Crystal  Symmetry  Theory  Remark  Result  lab value
Ga3Al3As5P  P3m1, trigonal  PET-OMat-S (machine-learned potential)  -  isotropic shear modulus μ (Hill approximation) 40.32 GPa; Hill-averaged Young's modulus 100.1 GPa; elastic constant C11 122.8 GPa; elastic constant C12 42.75 GPa; elastic constant C13 27.11 GPa; elastic constant C33 142.2 GPa  -
ordered MoS0.5Se1.5  P-3m1, trigonal  PBE+D3(BJ)  -  isotropic shear modulus μ (Hill approximation) 42.12 GPa; Hill-averaged Young's modulus 101.3 GPa; elastic constant C11 196.1 GPa; elastic constant C12 43.74 GPa; elastic constant C13 12.50 GPa  -
NiAu4  Im-3m, cubic  PET-OMat-S (machine-learned potential)  -  isotropic shear modulus μ (Hill approximation) 27.38 GPa; Hill-averaged Young's modulus 75.92 GPa; elastic constant C11 125.7 GPa; elastic constant C12 104.1 GPa; elastic constant C44 50.15 GPa; Poisson's ratio ν_H in the Hill approximation 0.386  -
TlGa3AlAs5  R3m, rhombohedral  GFN1-xTB (tight binding)  -  isotropic shear modulus μ (Hill approximation) 22.62 GPa; Hill-averaged Young's modulus 58.93 GPa; elastic constant C11 83.13 GPa; elastic constant C12 34.61 GPa; elastic constant C13 29.33 GPa; elastic constant C33 95.21 GPa  -
Hf2P2S  P-3m1, trigonal  DFT (PBEsol)  -  isotropic shear modulus μ (Hill approximation) 35.87 GPa; Hill-averaged Young's modulus 92.21 GPa; elastic constant C11 93.51 GPa; elastic constant C12 46.34 GPa; elastic constant C13 55.21 GPa  -
rock-salt BaS  Fm-3m  DFT (PBE)  -  isotropic shear modulus μ (Hill approximation) 24.85 GPa; Hill-averaged Young's modulus 62.13 GPa; elastic constant C11 90.93 GPa; elastic constant C12 16.72 GPa; elastic constant C44 18.90 GPa  -
gallium phosphide (GaP)  -  PET-OMAD-S (machine-learned potential)  -  isotropic shear modulus μ (Hill approximation) 45.11 GPa; Hill-averaged Young's modulus 113.6 GPa; elastic constant C11 119.0 GPa; elastic constant C12 58.14 GPa; elastic constant C44 58.75 GPa; Poisson's ratio ν_H in the Hill approximation 0.259  shear modulus 58 GPa (zincblende, isotropic polycrystal average), Young's modulus 140 GPa, C11 141.2 GPa (cubic ZnS structure), C12 62.53 GPa (zincblende, single crystal, 300 K, n-type, 1-8e16 cm-3), C44 70.47 GPa (zincblende, single crystal, 300 K, n-type, 1-8e16 cm-3), Poisson's ratio 0.305 (298 K)
SrNiPt  Imma, orthorhombic  SevenNet-0 (machine-learned potential)  -  isotropic shear modulus μ (Hill approximation) 31.61 GPa; Hill-averaged Young's modulus 85.61 GPa  -
ordered InP0.5Sb0.5  R3m, rhombohedral  PET-MAD-S 1.6 (machine-learned potential)  -  isotropic shear modulus μ (Hill approximation) 23.10 GPa; Hill-averaged Young's modulus 60.29 GPa; elastic constant C11 84.56 GPa; elastic constant C12 34.48 GPa; elastic constant C13 32.02 GPa; elastic constant C33 98.50 GPa  -
manganese selenide (MnSe)  I-4m2, tetragonal  PBE+U  -  isotropic shear modulus μ (Hill approximation) 13.59 GPa; Hill-averaged Young's modulus 37.11 GPa; largest local magnetic moment (spin contribution) 4.585 μB; Poisson's ratio ν_H in the Hill approximation 0.365; longitudinal sound speed in the polycrystalline material 3.945 km/s; aggregate shear-wave velocity V_S 1.818 km/s  -
Zn6S2Se3Te  P3m1  MACE-MPA-0 (machine-learned potential)  -  isotropic shear modulus μ (Hill approximation) 24.22 GPa; Hill-averaged Young's modulus 63.49 GPa; elastic constant C11 88.99 GPa; elastic constant C12 42.59 GPa; elastic constant C13 32.50 GPa; elastic constant C33 110.5 GPa  -
potassium fluoride (KF)  Fm-3m, cubic  DFT (LDA)  -  isotropic shear modulus μ (Hill approximation) 21.15 GPa; Hill-averaged Young's modulus 54.64 GPa; elastic constant C11 96.49 GPa; elastic constant C12 17.37 GPa; elastic constant C44 13.52 GPa  shear modulus 16.7 GPa (NaCl structure, polycrystal, 298 K, Voigt-Reuss-Hill average of single-crystal constants, from single-crystal elastic constants), Young's modulus 41 GPa, C11 65.6 GPa (NaCl type, single crystal, 298 K), C12 14.6 GPa (single crystal, 300 K), C44 12.8 GPa (rock salt, single crystal)
cubic CsPbBr3  Pm-3m  PET-OMAD-S+D3(BJ) (machine-learned potential)  -  isotropic shear modulus μ (Hill approximation) 8.51 GPa; Hill-averaged Young's modulus 22.78 GPa; elastic constant C11 59.48 GPa; elastic constant C12 5.55 GPa; elastic constant C44 2.89 GPa; Poisson's ratio ν_H in the Hill approximation 0.339  C44 2.45 GPa (at 420 K, by inelastic neutron scattering, on a single crystal); CsPbBr3 (Pnma): Young's modulus 15.8 GPa
Ga3InN4  P-43m  GFN1-xTB (tight binding)  -  isotropic shear modulus μ (Hill approximation) 45.85 GPa; Hill-averaged Young's modulus 118.2 GPa; elastic constant C11 135.7 GPa; elastic constant C12 72.05 GPa; elastic constant C44 58.57 GPa; Poisson's ratio ν_H in the Hill approximation 0.289  -
Mn2FeCo  Pmm2, orthorhombic  MACE-MPA-0 (machine-learned potential)  -  isotropic shear modulus μ (Hill approximation) 100.7 GPa; Hill-averaged Young's modulus 259.8 GPa; Poisson's ratio ν_H in the Hill approximation 0.289; longitudinal sound speed in the polycrystalline material 6.211 km/s; aggregate shear-wave velocity V_S 3.381 km/s; Debye temperature from elastic constants 511.4 K  -
titanium nitride (TiN)  -  GFN1-xTB (tight binding)  -  isotropic shear modulus μ (Hill approximation) 102.7 GPa; Hill-averaged Young's modulus 269.0 GPa; elastic constant C11 372.9 GPa; elastic constant C12 167.1 GPa; elastic constant C44 102.5 GPa; Poisson's ratio ν_H in the Hill approximation 0.310  shear modulus 192 GPa (cubic), Young's modulus 340 GPa, C11 625 GPa (cubic), C12 165 GPa (cubic), C44 163 GPa (cubic), Poisson's ratio 0.19 (polycrystal, 298 K)
ordered GeS0.4Se0.6  C2/m, monoclinic  MACE-MPA-0 (machine-learned potential)  -  isotropic shear modulus μ (Hill approximation) 32.33 GPa; Hill-averaged Young's modulus 82.98 GPa; Poisson's ratio ν_H in the Hill approximation 0.283; longitudinal sound speed in the polycrystalline material 4.589 km/s; aggregate shear-wave velocity V_S 2.523 km/s; Debye temperature from elastic constants 300.1 K  -
YNbB4  Pmmm  PET-OMAD-S (machine-learned potential)  -  isotropic shear modulus μ (Hill approximation) 183.5 GPa; Hill-averaged Young's modulus 424.8 GPa; Poisson's ratio ν_H in the Hill approximation 0.158; longitudinal sound speed in the polycrystalline material 8.624 km/s; aggregate shear-wave velocity V_S 5.499 km/s; Debye temperature from elastic constants 828.0 K  -
niobium arsenide (NbAs)  I41md, tetragonal  DFT (PBE)  doubtful  isotropic shear modulus μ (Hill approximation) 71.22 GPa; Hill-averaged Young's modulus 186.2 GPa; elastic constant C11 257.8 GPa; elastic constant C12 144.8 GPa; elastic constant C13 117.9 GPa; elastic constant C33 196.9 GPa  -
La2ScTiO6  Pm, monoclinic  PET-OMat-S (machine-learned potential)  -  isotropic shear modulus μ (Hill approximation) 42.28 GPa; Hill-averaged Young's modulus 109.9 GPa; Poisson's ratio ν_H in the Hill approximation 0.299; longitudinal sound speed in the polycrystalline material 5.497 km/s; aggregate shear-wave velocity V_S 2.942 km/s; Debye temperature from elastic constants 389.3 K  -
Cs2ScAgCl6  P4/mmm, tetragonal  PET-OMat-S (machine-learned potential)  -  isotropic shear modulus μ (Hill approximation) 9.01 GPa; Hill-averaged Young's modulus 23.37 GPa; elastic constant C11 24.39 GPa; elastic constant C12 10.73 GPa; elastic constant C13 15.43 GPa; elastic constant C33 57.17 GPa  -
KTiPBr2  P-6m2, hexagonal  PET-MAD-S 1.6 (machine-learned potential)  -  isotropic shear modulus μ (Hill approximation) 12.88 GPa; Hill-averaged Young's modulus 34.99 GPa; elastic constant C11 60.23 GPa; elastic constant C12 52.39 GPa; elastic constant C13 17.27 GPa; elastic constant C33 78.40 GPa  -
NbTiSi2  Cmmm  PET-OMAD-S (machine-learned potential)  -  isotropic shear modulus μ (Hill approximation) 57.58 GPa; Hill-averaged Young's modulus 152.8 GPa; Poisson's ratio ν_H in the Hill approximation 0.327; longitudinal sound speed in the polycrystalline material 6.399 km/s; aggregate shear-wave velocity V_S 3.247 km/s; Debye temperature from elastic constants 439.6 K  -
Na2BiVO6  R3  MACE-MPA-0 (machine-learned potential)  -  isotropic shear modulus μ (Hill approximation) 29.10 GPa; Hill-averaged Young's modulus 78.25 GPa; elastic constant C11 156.2 GPa; elastic constant C12 72.75 GPa; elastic constant C13 50.09 GPa; elastic constant C33 113.2 GPa  -
Rb2BaMgP2O8  P-3m1, trigonal  SevenNet-0+D3(BJ) (machine-learned potential)  -  isotropic shear modulus μ (Hill approximation) 34.94 GPa; Hill-averaged Young's modulus 90.66 GPa; elastic constant C11 143.2 GPa; elastic constant C12 73.32 GPa; elastic constant C13 26.12 GPa; elastic constant C33 139.8 GPa  -
Cd6S3Se2Te  Cm  Stillinger-Weber (force field)  -  isotropic shear modulus μ (Hill approximation) 32.69 GPa; Hill-averaged Young's modulus 81.83 GPa  -
Sc2AlN3  P-3m1  DFT (PBEsol)  -  isotropic shear modulus μ (Hill approximation) 156.8 GPa; Hill-averaged Young's modulus 381.9 GPa; elastic constant C11 450.0 GPa; elastic constant C12 125.3 GPa; elastic constant C13 98.15 GPa  -
PtInAl2  P-3m1, trigonal  PET-OMAD-S (machine-learned potential)  -  isotropic shear modulus μ (Hill approximation) 27.72 GPa; Hill-averaged Young's modulus 74.38 GPa; elastic constant C11 117.3 GPa; elastic constant C12 49.15 GPa; elastic constant C13 49.80 GPa; elastic constant C33 187.1 GPa  -
hexagonal InGaO3  P63/mmc, hexagonal  DFT (PBEsol)  -  isotropic shear modulus μ (Hill approximation) 76.24 GPa; Hill-averaged Young's modulus 201.2 GPa; elastic constant C11 278.9 GPa; elastic constant C12 152.6 GPa; elastic constant C13 133.6 GPa  -
beta-indium monoselenide  P63/mmc, hexagonal  PET-OMAD-S+D3(BJ) (machine-learned potential)  -  isotropic shear modulus μ (Hill approximation) 13.60 GPa; Hill-averaged Young's modulus 35.93 GPa; elastic constant C11 63.94 GPa; elastic constant C12 24.60 GPa; elastic constant C13 17.12 GPa; elastic constant C33 56.65 GPa  -
Zr4CN3  Pmmm, orthorhombic  MACE-MPA-0 (machine-learned potential)  -  isotropic shear modulus μ (Hill approximation) 156.9 GPa; Hill-averaged Young's modulus 389.5 GPa  -
WSSe  P-3m1, trigonal  GFN1-xTB (tight binding)  -  isotropic shear modulus μ (Hill approximation) 35.96 GPa; Hill-averaged Young's modulus 89.05 GPa; elastic constant C11 194.4 GPa; elastic constant C12 32.29 GPa; elastic constant C13 15.52 GPa  -